crystal; space group; case; functional; remark; result; experiment
AgAlSiTe₂Se₂; C2, #5; -; DD-r²SCANH; -; calculated band gap 2.8 eV; -
Cu9SnRh2; Immm; -; PBEsol; -; "longitudinal sound velocity v_l (polycrystalline) 4.900 km s⁻¹; v_t (polycrystal) 2.261 km s⁻¹; Debye characteristic temperature from elastic data 326.4 K"; -
CsKIn₂Pb₂; P4mm, #99; +2.25% [100]/[001] shear strain; PBEsol; doubtful; near-Fermi-level density of states (DOS, window half-width ≈ 0.2 eV) 0.167 states/eV per atom; -
BeAlB; F-43m; -; PBEsol; -; volume per atom 10 Å3/atom; -
FeAsF6; R-3; -; LDA+U; not the ground state; maximum local spin moment 4.206 μB; -
Al₄Se₄BrClI₂; P1, #1; -; r²SCAN+D3(BJ); -; volume per atom 30 Å3/atom; -
B₂PSb; R3m, #160; +2% uniaxial deformation along [11-20], cell otherwise fixed; SevenNet-l3i5+D3(BJ) (machine-learned potential); without LO-TO splitting; highest-frequency Γ mode without LO–TO splitting 706 cm^-1; -
Co₄HfNbSi₄; Cmmm, #65; uniaxial strain ε = +2.4% along [100]; r2SCAN; -; volume per atom 13 Å3/atom; -
InGa₃Al₂As₆; Pmm2, #25; -; PBEsol; -; enthalpy of formation -0.3 eV/atom; -
CdHg₄SSe₄; Imm2, #44; -; r²SCAN0; -; calculated band gap 0.8 eV; -
Na₂TeO₄; I-42m, #121; -; SevenNet-0+D3(BJ) (machine-learned potential); -; "modulus of rigidity (Hill average) 4.77 GPa; Hill-averaged Young's modulus 13.33 GPa; elastic modulus C11 35.97 GPa; elastic modulus C12 20.78 GPa; elastic modulus C13 19.76 GPa; elastic modulus C33 20.02 GPa"; -
hexagonal MnPtGa; P6₃/mmc, #194; -; r2SCAN; -; volume per atom 15 Å3/atom; volume 15.08 Å³/atom (diffraction)
Cr₂Pt₄NiPd; I4/mmm, #139; -; r2SCAN; -; calculated band gap 0.0 eV; -
Sr₂SnO₄; Cmce, #64; pressurized to 5 GPa; r²SCAN+D3(BJ); -; volume per atom 14 Å3/atom; -
Zr₂TiVN₄; P3m1, #156; -; HISS; -; calculated band gap 0.0 eV; -
Ca₂Ga₄Se₅S₃; P1, #1; -; LDA; -; calculated band gap 1.9 eV; -